DFT results

* TiAu3 (Fmmm): DFT (LDA) electronic density of states near the Fermi level (within about 0.4 eV) 0.743 states/eV per atom
* AlCr2B (P63/mmc, #194): DFT-PBEsol volume per atom 11.1 Å³ per atom
* Pt4V3Hf (I4mm, #107): PET-OMAD-S (machine-learned potential) (remark: doubtful: the cell and its end members may not have kept one structure) ΔE_mix vs. P4/nmm HfPt and P4/nmm VPt 36.37 meV atom⁻¹
* InSr3O (Pm-3m, #221): rev-vdW-DF2 volume per atom 28.0 Å³ per atom
* SO3 (P21/c, #14): optB86b-vdW volume per atom 13.0 Å³ per atom [experiment: volume 13.78 Å³/atom (diffraction)]
* MnY2Mg3 (P4/mmm, #123): DFT-PBEsol magnetic moment per atom 0.54 μ_B/atom
* ordered CdS0.6Se0.4 (I-4m2, #119): DFT (LDA) volume per atom 25.4 Å³ per atom
* Al2Se2S (Cm): r²SCAN+D3(BJ) (remark: without LO-TO splitting) maximum zone-center phonon frequency (no LO-TO splitting) 462 cm-1
* Au2K2RbCsSb2 (Pm, #6): DFT-PBEsol min. optical phonon freq. at Γ (imag. as negative) 28.19 cm-1
* CaCs2Cl4 (I4/mmm, #139): r²SCAN+D4 min. optical phonon freq. at Γ (imag. as negative) 39.44 cm-1, ⟨ε∞⟩ 2.478, directionally averaged long-wavelength refractive index 1.574, signed birefringence (nε − nω) 0.001
* PbSn3Se3S (Amm2): DFT-PBEsol maximum zone-centre phonon frequency ω_max of the modelled cell 181.4 cm-1
* Al5Ti4Ta (P4/mmm, #123): DFT-PBEsol electron-phonon resistivity at 300 K 21.6 μΩ cm
* antifluorite Mg2Si: DFT (LDA) min. optical phonon freq. at Γ (imag. as negative) 274.6 cm-1
* GaCuYCa (F-43m, #216): DFT-HSE06 theoretical VBM–CBM gap 0.00 eV
* InZr2S4 (P2/m, #10): MACE-MPA-0 (machine-learned potential) compression modulus 27 GPa
* Mg3Cd3Se5Te (P3m1): DFT-PBEsol c13 34.00 GPa, c33 71.09 GPa, c44 12.66 GPa, isotropic Poisson ratio (VRH) 0.362, vL (polycrystal) 3.792 km/s, polycrystalline shear wave velocity 1.762 km/s
* Ta4Ti4Se3S (I4mm, #107): r²SCAN+D3(BJ) electronic density of states near the Fermi level (within about 0.4 eV) 0.533 states/eV per atom, maximum zone-centre phonon frequency ω_max of the modelled cell 334.4 cm-1, ΔE_mix vs. P4/nmm TiTaSe and P4/nmm TiTaS 3.219 meV atom⁻¹
* Rb2ZrBr6 (I4/m): DFT (LDA) formation energy from the elements -2.06 eV/atom
* MgO (Fm-3m), +4.5% shear strain between [001] and [110]: DFT (LDA) static dielectric constant 9.4 [experiment: unstrained MgO (cubic, Fm-3m): static permittivity 9.65 (298 K)]
* Mn2FePb (P4/mmm): DFT (LDA) (remark: doubtful: it relaxed to a cell whose proportions differ from the given one's by over 8%) volume per atom 13.4 Å³ per atom
* BiGaO3 (Cm), at 6 GPa: r²SCAN+D3(BJ)-ATM min. optical phonon freq. at Γ (imag. as negative) 63.60 cm-1, ⟨ε∞⟩ 5.344, directionally averaged long-wavelength refractive index 2.312
* WMoNaK3O8 (P3m1, #156), -0.5% uniaxial strain along [11-20]: DFT-HSE06 theoretical minimum direct band gap 6.350 eV, E_strain 0.050 meV atom⁻¹, uniaxial stress (tension positive) -0.180 GPa
* ScMgNS (P4/mmm, #123): DFT-PBEsol (remark: doubtful: two programs disagree under PBEsol) ⟨ε∞⟩ 9.918, directionally averaged long-wavelength refractive index 3.149
* CdMg3STe3 (R3m, #160): DFT-r2SCAN mass density 4.007 g/cm^3, mean nearest-neighbour distance 2.624 angstrom, lattice parameter a 8.904 angstrom, lattice parameter c 10.87 angstrom, mean bond length between the Cd site and its 4 nearest neighbours 2.774 angstrom
* Ge5C (P-6m2, #187), on the lattice of Si5C: DFT-r2SCAN electronic density of states near the Fermi level (within about 0.4 eV) 0.135 states/eV per atom
* SnHg2CdTe4 (I-4, #82): DFT-PBEsol (remark: doubtful: the cell is unstable against strain in DFT) c11 42.28 GPa, c12 35.00 GPa, c13 34.03 GPa, c33 44.02 GPa, c44 -14.02 GPa
* GaTl2La3 (P-3m1, #164): DFT-r2SCAN lattice parameter a 5.528 angstrom, lattice parameter c 6.797 angstrom, mass density 8.264 g/cm^3, mean nearest-neighbour distance 3.351 angstrom, mean interatomic distance between gallium and its 8 nearest neighbouring atoms 3.359 angstrom
* KNO3 (Pmmn): DFT-r2SCAN volume per atom 13.5 Å³ per atom [experiment: KNO3 (R3m): volume 15.92 Å³/atom (diffraction)]
* Ag8Ni (I4/mmm, #139): SOGGA volume per atom 15.7 Å³ per atom
* Cd3MgS2TeSe (Cm, #8): DFT-r2SCAN mass density 4.713 g/cm^3, mean nearest-neighbour distance 2.561 angstrom, lattice parameter a 8.602 angstrom, length of lattice vector b 8.576 angstrom, lattice parameter c 7.400 angstrom, angle between the a and c axes of the conventional cell 125.3 °
* Ta4N3 (I4/mmm): DFT-PBEsol electronic density of states near the Fermi level (within about 0.2 eV) 0.327 states/eV per atom
* Tl2LaAcSe2S2 (P2/m, #10): SG4 formation energy from the elements -1.38 eV/atom